| formula | symmetry | case | measured | method | remark | mean electron effective mass [m_e] |
|---|---|---|---|---|---|---|
| perovskite CsCdF3 | - | - | - | GLLB-SC | - | 0.48 |
| SrPb2Zr3O9 | Amm2, #38 | - | - | DFT-PBE | - | 0.66 |
| LaGaBi2O6 | R3 | - | - | r2SCAN+rVV10 | - | 2.00 |
| ordered Hf0.25Ti0.75O2 | C222, #21 | +2.25% strain along the [100] axis, no transverse cell relaxation | - | GFN1-xTB (tight binding) | doubtful | 1.28 |
| Mg2GeO4 | Fd-3m | +1% biaxial strain in the (110) plane | - | GLLB-SC | - | 0.40 |
| ScInAlN3 | P3m1, #156 | - | - | DFT-PBEsol | - | 0.52 |
| CsZnAs3O6 | R3, #146 | - | - | DFT-r2SCAN | - | 0.91 |
| cubic SrTiO3 | Pm-3m, #221 | +2% uniaxial strain parallel to [001] | SrTiO3 (Pm-3m): electron mass = 1.5 mₑ (a cyclotron mass, at a low temperature, by quantum oscillations, on electron-doped single crystals) | DFT-PBE | - | 0.59 |